First-principles data

- hexagonal Ba5Al6 intermetallic (P-6m2, hexagonal), neutral Ba(i), aluminum-rich, 33 atoms/cell: LDA (remark: doubtful: it includes the strain energy of another functional's geometry) formation enthalpy 1.27 eV
- orthorhombic TiNi2Cu intermetallic (Pmmn, orthorhombic), Mg(Ti), substituted fraction x = 1/8: r²SCAN density of states within about 0.4 eV of the Fermi energy 0.551 states/eV per atom
- tetragonal Ta8Rh intermetallic (I4/mmm, tetragonal): HSE06 density of states within about 0.4 eV of the Fermi energy 0.735 states/eV per atom
- beta-GaN: HSE06 cell volume per atom 11.3 Å3/atom; vs measured: GaN (P63mc): volume = 11.52 Å³/atom (diffraction)
- tetragonal Sb2H8IBr (P4mm, tetragonal): rev-vdW-DF2 bulk elastic modulus 17 GPa
- trigonal Sr5Nb2V2O15 (strontium niobium vanadium oxide) (P3m1, trigonal): PBEsol cell volume per atom 12.3 Å3/atom
- monoclinic Ag2CdSiS3Se (Cm, monoclinic), (010) surface, 3.9-Å-thick slab: HSE06 ionization energy 6.17 eV
- ZrWSi (Pnma): LDA density of states within about 0.4 eV of the Fermi energy 0.427 states/eV per atom
- cubic Nb3Sn, Ge(Sn), substituted fraction x = 1/8: r²SCAN+rVV10+SOC substitution energy E_sub -0.37 eV
- rhombohedral MgCd3STe3 (R3m, rhombohedral), (11-20) surface, 6.7-Å-thick slab: LDA (remark: doubtful: it includes the strain energy of another functional's geometry) surface energy per unit area 0.43 J/m2
- tetragonal InSn3Se4 (indium tin selenide) (P4/mmm, tetragonal), (110) surface, 11.8-Å-thick slab: r²SCAN surface energy per unit area 0.14 J/m2
- Ba3SrNb2O9 (P-3m1), Cl substituting for O (6-fold site), 1 in 18: HSE06 (remark: doubtful) total spin magnetic moment of the cell 0.500 μB, maximum local spin moment 0.213 μB